{"formula": "tetragonal SnS2 (110) surface", "sg": "No. 122", "case": "slab thickness = 13.6 Å", "xc": "PW91", "CBM depth below vacuum [eV]": 5.00, "measured": "SnS2 (P-3m1): electron affinity 4.2 eV"}
{"formula": "AlB2N3", "case": "free-standing 2D crystal", "xc": "HSE06", "CBM depth below vacuum [eV]": 1.35}
{"formula": "wurtzite MgTe (11-20) surface", "sg": "No. 186", "case": "slab thickness = 6.8 Å", "xc": "r2SCAN", "CBM depth below vacuum [eV]": 2.77}
{"formula": "trigonal AlGaNP (11-20) surface", "sg": "No. 156", "case": "slab thickness = 3.5 Å", "xc": "LDA", "CBM depth below vacuum [eV]": 3.39}
{"formula": "Cs2HF", "sg": "R-3m", "case": "(11-20) surface, 8.8 Å film", "xc": "PBEsol+D3(BJ)", "CBM depth below vacuum [eV]": 0.68}
{"formula": "Ta2O5", "sg": "Cmmm", "case": "(010) surface, 13.0 Å film", "xc": "PBE", "CBM depth below vacuum [eV]": 4.58, "measured": "Ta2O5 (phase not stated): electron affinity 3.3 eV"}
{"formula": "Si4H", "case": "free-standing 2D crystal, F substituted for the outermost H atoms", "xc": "PBEsol", "CBM depth below vacuum [eV]": 5.91}
{"formula": "orthorhombic CaCl2 (010) surface", "sg": "No. 58", "case": "slab thickness = 9.7 Å", "xc": "r2SCAN", "CBM depth below vacuum [eV]": 2.17}
{"formula": "rutile SnO2 (100) surface", "sg": "No. 136", "case": "slab thickness = 7.2 Å", "xc": "PBE+D3", "CBM depth below vacuum [eV]": 6.85, "measured": "SnO2 (P42/mnm): electron affinity 4.8 eV"}
{"formula": "rhombohedral Zn4HgSe3Te2 (11-20) surface", "sg": "No. 160", "case": "slab thickness = 8.3 Å", "xc": "r2SCAN", "CBM depth below vacuum [eV]": 3.80}
{"formula": "monoclinic SnHfO4 (010) surface", "sg": "No. 14", "case": "slab thickness = 4.8 Å", "xc": "PBEsol", "CBM depth below vacuum [eV]": 5.41}
{"formula": "In2NP", "sg": "Pmc21", "case": "(110) surface, 13.3 Å film", "xc": "r²SCAN+D4", "CBM depth below vacuum [eV]": 4.65}
{"formula": "monoclinic BiSbTe3", "sg": "No. 10", "case": "free-standing 2D crystal, 1 monolayer", "xc": "HSE06@PBE", "CBM depth below vacuum [eV]": 4.03}
{"formula": "rhombohedral GeSe (11-20) surface", "sg": "No. 160", "case": "slab thickness = 7.8 Å", "xc": "PBE", "CBM depth below vacuum [eV]": 3.96, "measured": "GeSe (Pnma): electron affinity 4.27 eV (ionisation energy less the band gap)"}
{"formula": "alpha-SnS (010) surface", "sg": "No. 62", "case": "slab thickness = 4.0 Å", "xc": "PBE", "CBM depth below vacuum [eV]": 3.82, "measured": "SnS (Pnma): electron affinity 3.65 eV (single crystal, 300 K, XPS and IPES)"}
{"formula": "rock-salt SnSe", "sg": "Fm-3m", "case": "(001) surface, 8.9 Å film", "xc": "PBEsol", "CBM depth below vacuum [eV]": 3.90, "measured": "SnSe (orthorhombic (GeS-type, Pnma)): electron affinity 4.03 eV ((100) face, photoemission plus optical absorption)"}
{"formula": "h-BN-type MgO (10-10) surface", "case": "slab thickness = 18.3 Å", "xc": "rSCAN", "CBM depth below vacuum [eV]": 1.94, "measured": "MgO (Fm-3m): electron affinity 1.2 eV"}
{"formula": "GeP", "sg": "C2/m", "case": "sheet, 3 layers", "xc": "PBEsol", "CBM depth below vacuum [eV]": 4.30}
{"formula": "rhombohedral ZnCdSe2 (11-20) surface", "sg": "No. 160", "case": "slab thickness = 4.1 Å", "xc": "revPBE", "CBM depth below vacuum [eV]": 3.11}
{"formula": "WSSe", "case": "V_W^0 defect in a sheet, 36 atoms per supercell", "xc": "HSE06", "remark": "doubtful", "CBM depth below vacuum [eV]": 4.67}
{"formula": "CdI2-type MgBr2", "sg": "P-3m1", "case": "sheet, 2 layers", "xc": "PBE+D3(BJ)", "CBM depth below vacuum [eV]": 2.63}
{"formula": "Janus SnSSe", "sg": "No. 156", "case": "free-standing 2D crystal, 3-layer", "xc": "HSE06@PBE", "remark": "doubtful", "CBM depth below vacuum [eV]": 4.85}
{"formula": "LiAsSe2", "sg": "C2/m", "case": "(110) surface, 16.3 Å film", "xc": "HSE06+D3(BJ)", "CBM depth below vacuum [eV]": 4.85}
{"formula": "monoclinic NbYO4 (001) surface", "sg": "No. 13", "case": "slab thickness = 10.5 Å", "xc": "PBE0@PBE", "CBM depth below vacuum [eV]": 2.53}
{"formula": "3R-MoSSe", "sg": "No. 160", "case": "free-standing 2D crystal, 3-layer", "xc": "PBE+rVV10L", "remark": "doubtful", "CBM depth below vacuum [eV]": 5.58}
{"formula": "MgSiO3", "case": "thin (100)-oriented layer, slab thickness of about 10 Å, surface indexed in the ordered cell", "xc": "PBEsol", "CBM depth below vacuum [eV]": 3.34}
{"formula": "monoclinic W2S3Se", "sg": "No. 12", "case": "free-standing 2D crystal, 2-layer", "xc": "r²SCAN+D3(BJ)-ATM", "CBM depth below vacuum [eV]": 4.13}
{"formula": "orthorhombic ScHO2", "sg": "No. 36", "case": "free-standing 2D crystal, 2-layer", "xc": "LDA", "CBM depth below vacuum [eV]": 1.32}
{"formula": "monoclinic Ga2TeSe", "sg": "No. 8", "case": "free-standing 2D crystal, 4-layer", "xc": "LDA", "remark": "doubtful", "CBM depth below vacuum [eV]": 4.94}
{"formula": "monoclinic SrSiN2 (010) surface", "sg": "No. 14", "case": "slab thickness = 3.6 Å", "xc": "PBE", "CBM depth below vacuum [eV]": 1.70}
{"formula": "trigonal Ge6SiC (11-20) surface", "sg": "No. 156", "case": "slab thickness = 7.7 Å", "xc": "PBE", "CBM depth below vacuum [eV]": 4.35}
{"formula": "wurtzite ZnSe (10-10) surface", "sg": "No. 186", "case": "slab thickness = 13.8 Å", "xc": "PBEsol", "CBM depth below vacuum [eV]": 4.06, "measured": "ZnSe (cubic, F-43m): electron affinity 4.09 eV"}